DFT results

rev-vdW-DF2 predicts that Sb$_4$SSe$_3$Te$_2$ (space group No. 8) has a hole mass (harmonic mean over directions) of 0.205 m_e.

PBE predicts that Li$_4$Ge$_4$TaNb$_3$O$_{20}$ (space group No. 6) has a hole mass (harmonic mean over directions) of 2.563 m_e and an energy of mixing from LiGeNbO5 and LiGeTaO5 in the Pnma structure of 0.494 meV/atom.

PBE predicts that NbTaLiNaO$_6$ (space group No. 5) has a hole mass (harmonic mean over directions) of 2.005 m_e.

r2SCAN+D3(BJ) predicts that GaInS$_2$ (space group No. 156) has a hole mass (harmonic mean over directions) of 0.355 m_e.

r2SCAN predicts that anti-K2NiF4-type Ca$_4$Sb$_2$O has a hole mass (harmonic mean over directions) of 0.297 m_e.

PBEsol predicts that YAl4N5 (space group Immm) has a hole mass (harmonic mean over directions) of 0.450 m_e.

PBE+D3(BJ) predicts that a sheet of ZnSnTe$_2$ (space group No. 160) (number of layers: 2) (remark: doubtful: the gap is so narrow that the bands may be inverted) has a hole mass (harmonic mean over directions) of 0.568 m_e.

In the lab, InSe (gamma-rhombohedral, R3m) shows a hole mass of 0.17 m_e (along c, quoted measured value from earlier work). rVV10 predicts that β-InSe (space group P63/mmc) (remark: doubtful: the gap is so narrow that the bands may be inverted) has a hole mass (harmonic mean over directions) of 0.091 m_e.

rev-vdW-DF2 predicts that Be2Br3Cl (space group Cm) has a hole mass (harmonic mean over directions) of 2.968 m_e, a shear modulus (Hill average) of 7.37 GPa, a Young's modulus (Hill average) of 18.40 GPa, a highest zone-centre vibration of the computed cell of 613.3 cm⁻¹, an energy of mixing from BeBr2 and BeCl2 in the Ibam structure of 2.809 meV/atom and a Poisson's ratio (Hill average) of 0.249.

PBE+U gives BiSbV$_2$O$_8$ (space group No. 89) a hole mass (harmonic mean over directions) of 0.429 m_e.

LDA predicts that a sheet of Zr$_3$S$_4$Se$_2$ (space group No. 12) (number of layers: 2) has a hole mass (harmonic mean over directions) of 0.196 m_e.

PBEsol predicts that InAlS3 (space group R3c) has a hole mass (harmonic mean over directions) of 0.650 m_e.